Compound & Symmetry & Case & measured & Functional & Computed band-gap energy [eV] \\
\hline
TaTe2 & P63mc & sheet, 2 layers & bulk TaTe2 (C2/m): band gap = 0 eV (metallic, no gap) & PBE+D3(BJ) & 0.00 \\
gallium oxide & - & (0001)-cut slab, about 9 Å thick, with In for the outermost Ga & - & HSE06@PBE & 3.26 \\
B27 titanium monosilicide(1 0 0) & - & 9.7 Å film & bulk TiSi (Pnma): band gap = 0 eV (metallic, no gap) & PW91 & 0.00 \\
3R-molybdenum diselenide & No. 160 & free-standing 2D crystal, 2 layers & MoSe2 (3-layer polytype, R3m): optical gap = 1.4 eV (nanostructure, 2 layers, 4 K, photoluminescence) & HSE06@PBE & 1.60 \\
ordered Zr₀.₅Ti₀.₅O₂(1 0 0) & No. 31 & 7.8 Å film & bulk Zr0.5Ti0.5O2 (alloy, Pbcn): band gap = 3.65 eV (diffuse reflectance at room temperature) & HSE06 hybrid DFT & 5.54 \\
Pb1 Sn1(1 0 0) & No. 51 & 7.1 Å film & - & PBE+SOC & 0.00 \\
SnSi7C8 & F-43m & - & - & DFT (PBE) & 1.46 \\
Ge2 Hf1 O16 Si2 Sn3 & No. 25 & - & - & DFT (PBE) & 1.49 \\
ordered Ge₀.₅Si₀.₅O₂ & No. 20 & - & - & PBE0@PBE & 7.18 \\
Ce1 Hf1 N2 & - & (110)-cut slab, about 7 Å thick ({100} on the underlying cubic axes), with Lu for the outermost Ce & - & DFT (PBEsol) & 0.00 \\
Na3LiTa2Nb2O12 & Cm & - & - & DFT (PBE) & 3.64 \\
rocksalt indium nitride & - & - & InN (phase not stated): band gap = 0.7 eV (typical value) & HSE06 hybrid DFT & 0.69 \\
Cu2 In1 O4 Sc1(0 1 0) & No. 12 & 6.5 Å film & - & DFT-LDA & 0.92 \\
Pb2HfSnO6 & Pmm2 & - & - & HSEsol & 3.40 \\
Co2 Fe1(0 0 1) & No. 63 & 8.1 Å film & - & vdW-DF-cx & 0.00 \\
MgZn3Te4 & P63mc & - & MgZn3Te4 (alloy, F-43m): band gap = 2.4 eV (UV-vis-NIR transmittance) & HSE06@PBE & 2.09 \\
ZrO2 & P42/nmc & (100) surface, 7.2 Å film & bulk ZrO2 (tetragonal, P42/nmc): band gap = 5.8 eV & PBE0@PBE & 6.16 \\
O3-lithium cobalt oxide & - & - & - & HSE06 hybrid DFT & 4.19 \\
1T-hafnium disulfide & No. 164 & free-standing 2D crystal, 4 layers & bulk HfS2 (P-3m1): band gap = 2.0 eV (indirect) & HSE06@PBE & 1.99 \\
Cd5 S6 Zn1 & No. 157 & - & - & PBE0@PBE & 2.97 \\
ordered Hg₀.₅Zn₀.₅S(112̄0) & No. 156 & 5.9 Å film & - & DFT (PBEsol) & 1.83 \\
Hg2SSe & Cm & (010) surface, 10.6 Å film & - & HSE06 hybrid DFT & 1.47 \\
S4 Sn1 V1 & No. 10 & free-standing 2D crystal, 3 layers & - & HSE06 hybrid DFT & 0.00 \\
CdBiO2Br & P21/m & (010) surface, 8.4 Å film & CdBiO2Br (alloy, I4/mmm): band gap = 2.76 eV (nanostructure, diffuse reflectance) & HSE06 hybrid DFT & 4.01 \\
Ta2W2Mo3 & C2/m & - & - & r2SCAN meta-GGA & 0.00 \\
coloradoite (mercury telluride) & - & (1 1 0) slab, 13.8 Å film & bulk HgTe (zincblende, F-43m): band gap = 0.0 eV (298 K, zero-gap, direct) & HSE06 hybrid DFT & 0.92 \\
Al2 As1 In1 P2 & No. 156 & - & - & DFT (PBE) & 1.41 \\
Ag1 Na1 Sc2 Te4 & No. 123 & - & - & r2SCAN meta-GGA & 0.00 \\
As1 Cl1 Cu1 Ga1(0 1 0) & No. 9 & 7.9 Å film & - & PBE+D4 & 1.18 \\
ordered Mg₀.₅CdZn₀.₅CoO₃ & No. 8 & - & - & DFT (PBEsol) & 0.00 \\
HfTiGe2Si2 & C2 & - & - & DFT (PBEsol) & 0.00 \\
ordered BiSbSe₀.₅S₂.₅ & - & free-standing 2D crystal & - & DFT-LDA & 0.68 \\